{"compound": "Y2TaNbN4O2", "space_group": "Pm", "method": "MACE-MPA-0 (machine-learned potential)", "volume [Å^3/atom]": 13.4}
{"compound": "chalcopyrite silver aluminum ditelluride", "system": "under biaxial strain of -1.5% in the (100) plane", "method": "HSE06", "volume [Å^3/atom]": 30.4, "experimental value": "unstrained AgAlTe2 (I-42d): volume = 29.31 Å³/atom (diffraction)"}
{"compound": "Al₇Ti₂", "space_group": "#69", "method": "EAM (force field)", "volume [Å^3/atom]": 17.5}
{"compound": "rhombohedral diantimony tritelluride", "method": "optPBE-vdW", "volume [Å^3/atom]": 34.4, "experimental value": "volume = 31.24 Å³/atom (diffraction)"}
{"compound": "C₅H₆N₂O₅", "space_group": "#2", "system": "at p = 2 GPa", "method": "rVV10", "volume [Å^3/atom]": 8.3, "experimental value": "C5H6N2O5 (P-1) at ambient pressure: volume = 9.51 Å³/atom (298 K, diffraction)"}
{"compound": "InCsTe₂", "space_group": "#40", "method": "GGA-PBEsol", "volume [Å^3/atom]": 48.6, "experimental value": "InCsTe2 (C2/c): volume = 42.56 Å³/atom (293 K, diffraction)"}
{"compound": "Ta₂C (ditantalum carbide)", "space_group": "#62", "method": "GGA-PBEsol", "volume [Å^3/atom]": 13.6, "experimental value": "Ta2C (P-3m1): volume = 13.77 Å³/atom (293 K, diffraction)"}
{"compound": "Ti₄MgN₅", "space_group": "#71", "method": "HSE06", "volume [Å^3/atom]": 9.4}
{"compound": "Ga₂FeMgCa", "space_group": "#123", "method": "GGA-PBEsol", "remark": "not the ground state; doubtful", "volume [Å^3/atom]": 19.7}
{"compound": "Pt₃NbS₄Se₄", "space_group": "#156", "system": "at p = 1 GPa", "method": "rev-vdW-DF2", "volume [Å^3/atom]": 19.6}
{"compound": "GaAl₅In₂Te₄S₄", "space_group": "#8", "system": "under biaxial strain of +2.4% in the (100) plane", "method": "HSE06+D3", "volume [Å^3/atom]": 28.2}
{"compound": "MoZrCN", "space_group": "#160", "method": "r²SCAN", "volume [Å^3/atom]": 11.3}